## NaLaSe$_{2}$ in R$\bar{3}$m, #166
HSE06 hybrid DFT results
calculated E$_{g}$^dir: 3.479 eV

## ordered GaMo$_{0.5}$W$_{0.5}$O$_{4}$F in P$\bar{4}$m2, #115, uniaxial [100] strain of -0.8%
DFT (PBEsol) results
calculated E$_{g}$^dir: 3.255 eV

## Cs5CuO2Te in P4/mmm
HSE06 hybrid DFT results
calculated E$_{g}$^dir: 1.932 eV

## Cs$_{3}$TlF$_{4}$ in R3m, #160, (0001) biaxial strain, ε = +1%
r2SCAN meta-GGA results
calculated E$_{g}$^dir: 5.126 eV

## orthorhombic tridymite (silicon dioxide) in C222$_{1}$, #20, uniaxial [100] strain of +1.6%
DFT (PBEsol) results
calculated E$_{g}$^dir: 5.593 eV
expt.: unstrained SiO2 (P42/mnm): optical gap 8.75 eV (single crystal, 290 K, optical absorption threshold)

## Cu2Ga2Se3S in C2, at 2 GPa
DFT (PBEsol) results
calculated E$_{g}$^dir: 0.408 eV
expt.: CuGaS0.5Se1.5 (alloy, I-42d) at ambient pressure: band gap 1.87 eV (experimental value quoted from Samanta)

## In$_{5}$GaAs$_{3}$P$_{3}$ in P3m1, #156
r2SCAN0 results
calculated E$_{g}$^dir: 1.579 eV

## Sc3InN4 in Pmmm, +2.4% biaxial strain in the (010) plane, other dimensions held
SCAN+rVV10 results
calculated E$_{g}$^dir: 1.077 eV